## ZrTaRu (#107)
r2SCAN+SOC results
atomic volume: 17.7 Å^3/atom

## Fr2CuAgO4 (Amm2), +1% uniaxial strain along [100]
HSE results
atomic volume: 24.7 Å^3/atom

## rubidium hexafluorobromate (#166), -1.5% biaxial strain parallel to (101̄0)
r2SCAN+D3(BJ)-ATM results
atomic volume: 15.8 Å^3/atom

## PtCu3 (Cmmm)
r²SCAN results
atomic volume: 12.6 Å^3/atom

## rhombohedral molybdenum disulfide, -1% strain applied along the [11̄00] axis
LDA results
atomic volume: 16.7 Å^3/atom
experiment: unstrained MoS2 (R3m): volume = 17.61 Å³/atom (diffraction)

## NbWSe₂Te₂ (#156)
rVV10 results
atomic volume: 24.8 Å^3/atom

## Al₃InAsBi₃ (#25)
SevenNet-l3i5 (machine-learned potential) results
atomic volume: 32.8 Å^3/atom

## GaAl₂As₃ (#119), -2% strain applied along the [001] axis
GFN1-xTB (tight binding) results
atomic volume: 22.3 Å^3/atom

## Zn₇Se₅Te₂ (#160)
PET-OMat-S+D3(BJ) (machine-learned potential) results
atomic volume: 24.2 Å^3/atom

## ordered SrS₀.₂₅Se₀.₇₅ (#47)
GGA-PBEsol results
atomic volume: 29.0 Å^3/atom

## LaCeIr2Ga6 (Amm2)
OFR2 results
atomic volume: 19.0 Å^3/atom

## MoTaSnSe6 (P3m1)
rVV10 results
atomic volume: 23.7 Å^3/atom

## Rh₃Ni (#187)
PET-OMat-S (machine-learned potential) results
remark: not the ground state
atomic volume: 13.4 Å^3/atom

## TiIn₃N₄ (#6)
LDA results
atomic volume: 14.5 Å^3/atom

## HfWPt₄ (#47)
r2SCAN-L results
atomic volume: 16.2 Å^3/atom

## ordered Zn₀.₇₅Cd₀.₂₅S (#38)
Stillinger-Weber (force field) results
atomic volume: 23.4 Å^3/atom

## InSbSeTe₂ (#12)
rVV10 results
atomic volume: 31.5 Å^3/atom

## scandium vanadate (#13), -0.8% strain applied along the [010] axis
PET-MAD-S 1.6+D3(BJ) (machine-learned potential) results
atomic volume: 10.1 Å^3/atom
experiment: unstrained ScVO4 (I41/amd): volume = 11.79 Å³/atom (296 K, diffraction)

## ScZn5 (F-43m)
LDA results
atomic volume: 14.8 Å^3/atom

## Fr₄AgBr₃ (#65)
optB88-vdW results
atomic volume: 51.0 Å^3/atom

## Si₂STeSe₂ (#8)
rVV10 results
atomic volume: 29.4 Å^3/atom

## Si₅Ge (#4)
PET-OMat-S (machine-learned potential) results
atomic volume: 18.8 Å^3/atom

## AlInGa₄P₄Sb₂ (#5)
r²SCAN results
atomic volume: 23.8 Å^3/atom

## CuPdP (#216)
HSE results
atomic volume: 14.6 Å^3/atom